First-principles data

chalcopyrite CuInSe2 [I-42d], (110) surface, 4.1 Å film; LDA; calculated E_g^dir 1.325 eV; vs experimental value: bulk CuInSe2 (chalcopyrite, I-42d): band gap 1.04 eV (single crystal, 300 K, spectroscopic ellipsometry)
zinc(II) oxide, (10-10)-oriented surface, d_slab = 8.4 Å; PBE; E_vac − E_CBM 4.74 eV; vs experimental value: electron affinity 4.6 eV (single crystal, (10-10) face, sputtered and annealed, extrapolated to time zero after annealing, ARUPS)
SnGeSi2O8 [Pm], neutral Si vacancy (V_Si) (site 2 of 2), supercell size: 48 atoms; r2SCAN; total spin magnetic moment of the cell 4 μ_B; maximum site-projected spin moment 0.650 μ_B
fcc nickel monohydride, (110)-oriented surface, d_slab = 9.1 Å; LDA; density of states within about 0.2 eV of the Fermi energy 0.610 states/eV per atom
Ti2S3Te [P3m1]; LDA (VWN); density of states within about 0.4 eV of the Fermi energy 0.664 states/eV per atom
Sr2HfZrS2O4 [I4/m]; BLYP (remark: doubtful: it includes the strain energy of another functional's geometry); Sr2HfZrO6–Sr2HfZrS6 mixing energy (I4/m endmembers as reference) 93.29 meV per atom
Sn2SSe3 [P21/m], sheet, 2 layers; PBEsol+D3(BJ); IP 6.00 eV
InWO3 [Pm-3m]; PBEsol; isotropic shear modulus μ (Hill approximation) 96.29 GPa; Young's modulus E in the Hill approximation 252.0 GPa; Γ-point frequency of the computational cell's topmost phonon branch 760.8 cm-1; ν_H 0.308; v_L (polycrystal) 6.128 km s⁻¹; v_t (polycrystal) 3.225 km s⁻¹